{"formula": "Ir2NiCoAl4", "sg": "Cmmm, no. 65", "xc": "HISS", "cell volume per atom [Å³/atom]": 12.3}
{"formula": "Cs5AuCl4", "sg": "I4/mmm, no. 139", "xc": "HSE06", "calculated lowest direct band-gap energy E_dir [eV]": 3.144}
{"formula": "LiCaCoH6", "sg": "F-43m, no. 216", "case": "biaxial ε_∥ = +2%, (110) plane", "xc": "M11-L", "calculated lowest direct band-gap energy E_dir [eV]": 3.930}
{"formula": "zinc orthotitanate", "sg": "Fd-3m, no. 227", "experimental value": "Zn2TiO4 (P4322): volume 10.81 Å³/atom (diffraction)", "xc": "PET-MAD-S 1.6 (machine-learned potential)", "cell volume per atom [Å³/atom]": 10.7}
{"formula": "Au3Al", "sg": "P-6m2, no. 187", "xc": "r2SCAN", "in-plane ρλ product [10⁻¹⁶ Ω m²]": 15.56, "out-of-plane (c-axis) ρλ product [10⁻¹⁶ Ω m²]": 15.70}
{"formula": "La2CuSi", "sg": "Amm2, no. 38", "xc": "HISS+SOC", "calculated VBM–CBM gap [eV]": 0.00}
{"formula": "Au2SbTe", "sg": "P-6m2, no. 187", "xc": "LDA (VWN)", "remark": "doubtful", "average band velocity magnitude at E_F [10⁵ m/s]": 8.700}
{"formula": "V3Ti", "sg": "Cmmm", "xc": "r2SCAN", "N(E) within ~0.4 eV of E_F [states/eV per atom]": 1.574, "highest Gamma-point phonon wavenumber of the calculated cell [cm^-1]": 262.2}
{"formula": "LaNi2SbAs", "sg": "Cmcm, no. 63", "xc": "PBEsol", "ΔH_f [eV atom⁻¹]": -0.79}
{"formula": "SrAg2Se2", "sg": "I4/mmm", "xc": "rSCAN", "remark": "doubtful: it includes the strain energy of another functional's geometry", "relative total energy (P-3m1 phase taken as zero) [meV per atom]": 74.93}
{"formula": "MgTiPdIn", "sg": "P4mm", "xc": "vdW-DF", "N(E) within ~0.2 eV of E_F [states/eV per atom]": 0.867}
{"formula": "RaSrBiAsO6", "sg": "R3, no. 146", "xc": "PET-MAD-S 1.6 (machine-learned potential)", "cell volume per atom [Å³/atom]": 14.5}
{"formula": "SrMgCdAs2O8", "sg": "R3, no. 146", "xc": "HSE06", "calculated VBM–CBM gap [eV]": 4.52}
{"formula": "MgSiN2", "sg": "R3m", "experimental value": "MgSiN2 (Pna21): thermal conductivity 23 W/(m K) (polycrystal, 300 K), thermal conductivity 23 W/(m K) (ceramic, 300 K)", "xc": "PBEsol", "frequency of the lowest Γ-point optical mode (negative values denote imaginary frequencies) [cm^-1]": 198.5, "lattice thermal conductivity at 300 K, averaged over x, y and z [W/m·K]": 62.67, "in-plane (⊥ c) lattice thermal conductivity at 300 K [W/m·K]": 72.58, "lattice thermal conductivity parallel to c (300 K) [W/m·K]": 42.84, "mean κ_lat of the monoisotopic crystal at T = 300 K [W/m·K]": 67.19}
{"formula": "ScSeCl", "sg": "F-43m", "xc": "DD-r2SCANH", "calculated lowest direct band-gap energy E_dir [eV]": 2.487, "median optical transition energy E_med [eV]": 5.047}
{"formula": "GeSi3", "sg": "P2/m", "case": "-1.5% biaxial strain in the (010) plane, other dimensions held", "xc": "M11-L", "calculated VBM–CBM gap [eV]": 0.70}
{"formula": "Ti5Au", "sg": "Cmmm, no. 65", "xc": "PBEsol", "calculated VBM–CBM gap [eV]": 0.00}
{"formula": "Ag2HgSiTe4", "sg": "Pmn21, no. 31", "xc": "TASK", "harmonic mean of the directional hole effective masses [m₀]": 0.254}
{"formula": "BaCF", "sg": "C2/m, no. 12", "xc": "PBEsol", "cell volume per atom [Å³/atom]": 20.8}
{"formula": "Sn3ZnSe4", "sg": "Amm2, no. 38", "case": "in the unit cell of Cd3ZnSe4", "xc": "HSE06", "N(E) within ~0.2 eV of E_F [states/eV per atom]": 0.149}
{"formula": "NbMoPtAl5", "sg": "Pmm2, no. 25", "xc": "MACE-MPA-0 (machine-learned potential)", "ΔH_f [eV atom⁻¹]": -0.48}
{"formula": "fluorite-type PtSn2", "xc": "r2SCAN", "frequency of the lowest Γ-point optical mode (negative values denote imaginary frequencies) [cm^-1]": 128.2, "electron-phonon interaction constant lambda": 0.349, "mean free path l_e of conduction electrons at 300 K [nm]": 13.74}
{"formula": "LaPdGe2Si", "sg": "I4mm", "case": "+2% biaxial strain in the (100) plane", "xc": "HISS", "cell volume per atom [Å³/atom]": 19.7}
{"formula": "marcasite iron ditelluride", "sg": "Pnnm, no. 58", "case": "pressure: 3 GPa", "xc": "PBEsol", "compression modulus [GPa]": 125}